Computed values

Crystal  Symmetry  Case  Theory  Remark  Result  measured
Sr2FeWO6  Fm-3m, no. 225  -  PET-OMat-S (machine-learned potential)  -  V/N 13 Å³ per atom  Sr2FeWO6 (P21/c): volume = 12.57 Å³/atom (diffraction)
tetragonal scheelite BiVO4  -  -3% isotropic strain within the (110) plane  PBEsol  without LO-TO splitting  highest phonon wavenumber at q = 0 (without LO–TO splitting) 824 cm^-1  unstrained BiVO4 (C2/c): highest zone-centre phonon = 831 cm⁻¹ (295 K, Raman scattering)
YInCO  R-3m, no. 166  -  r2SCAN  -  ΔEf -1.4 eV atom⁻¹  -
Mo2SnPbO8  P21  -  PBEsol  -  mean electronic dielectric constant ε∞ 4.582; polarization-averaged long-wavelength refractive index 2.140  -